crystal & space group & system & method & remark & result & expt. \\
\hline
SrFe2As2 (Sr-122) & I4/mmm & - & PBE+U & - & mean atomic volume 21 Å^3/atom & volume 19.04 Å³/atom (diffraction) \\
calcite-type magnesium carbonate & - & - & PBE0 & - & aggregate shear modulus 68.7 GPa; Young's modulus of a randomly oriented polycrystal 172 GPa; isotropic Poisson's ratio 0.248; elastic constant C11 260 GPa; elastic constant C12 76.5 GPa; elastic constant C13 57.3 GPa & shear modulus 69.9 GPa (Brillouin scattering), Young's modulus 169.7 GPa (magnesite), Poisson's ratio 0.247 (magnesite), C11 259 GPa (magnesite, 298 K), C12 75.6 GPa (ultrasonic), C13 58.8 GPa (magnesite, 298 K) \\
rocksalt barium selenide & - & on the r2SCAN+rVV10 structure & G0W0 from PBE & - & calculated band-gap energy 3.4 eV & band gap 3.42 eV (NaCl type, single crystal, 2 K, indirect, X conduction band to Gamma valence band) \\
ScCl3 (scandium(III) chloride) & R-3 & - & B3LYP & it relaxed far from the starting structure & calculated minimum direct energy gap 5.72 eV & - \\
6H-B phase of Ba3NiSb2O9 & - & - & r2SCAN & - & m_spin(Ni) 1.62 Bohr magnetons & - \\
Pd3Pb & Pm-3m & - & revTPSS & - & cell parameter a 4.036 Å & a = 4.036 Å (single crystal, powder X-ray diffraction) \\
Th3N4 (thorium(IV) nitride) & R-3m & - & HSE06 & - & formation energy per atom -1.7 eV/atom & formation enthalpy -1315 kJ/mol (298 K) \\
RbBa2P5O15 & Pc & - & revPBE & - & calculated minimum direct energy gap 5.23 eV & - \\
CeSi (cerium monosilicide) & Pnma & - & PET-OMATPES (a learned potential that was trained on r2SCAN), at its own relaxed structure and not DFT's & - & mean atomic volume 24 Å^3/atom & volume 24.42 Å³/atom (diffraction) \\
full-Heusler Ru2TiGe & - & - & r2SCANh & - & formation energy per atom -0.9 eV/atom & - \\
beta-selenium tetrachloride & - & - & PBEsol & - & formation energy per atom -0.4 eV/atom & formation enthalpy -188.7 kJ/mol (298 K) \\
PdCrO2 delafossite & - & - & B3LYP & - & B0 178 GPa & - \\
SrB6 (strontium hexaboride) & Pm-3m & - & vdW-DF3-opt2 & - & mean atomic volume 10 Å^3/atom & - \\
NaCl-type potassium hydride & - & - & r2SCAN+D3 & - & cell parameter a 5.602 Å & a = 5.71 Å (powder, 300 K) \\
Cs2In2(Te4O10)(TeO3)2 & P-1 & - & BLYP & - & formation energy per atom -1.2 eV/atom & - \\
PtTe & R-3m & - & LAK & - & mean atomic volume 26 Å^3/atom & volume 22.65 Å³/atom (diffraction) \\
NaCl-type neodymium mononitride & - & - & RPBE & - & mean atomic volume 18 Å^3/atom & volume 16.90 Å³/atom (diffraction) \\
geikielite (magnesium metatitanate) & R-3 & - & BLYP & - & formation energy per atom -3.1 eV/atom & formation enthalpy -1572.6 kJ/mol (geikielite, 298.15 K) \\
Ni & Fm-3m & - & HSE06+D3 & - & mean atomic volume 10 Å^3/atom & volume 10.94 Å³/atom (diffraction) \\
Pb3(B3O7)(NO3) & Pnma & - & PBEsol & - & formation energy per atom -1.7 eV/atom & - \\
CaV2O6 (calcium metavanadate) & C2/m & - & PBEsol & - & formation energy per atom -2.7 eV/atom & formation enthalpy -2329 kJ/mol (298 K, Kubaschewski's thermochemical tables) \\
Ba2ZnWO6 & Fm-3m & on the r2SCAN structure & QSGW & - & calculated band-gap energy 5.8 eV & - \\
Pb2MnO4 & P-421c & - & SCAN & - & cell parameter a 12.836 Å; c-axis lattice parameter 5.123 Å & a = 12.773, c = 5.142 Å (diffraction) \\
MoF5 (molybdenum pentafluoride) & C2/m & - & PBEsol & it relaxed far from the starting structure & magnetic moment 0.0 Bohr magnetons per atom & - \\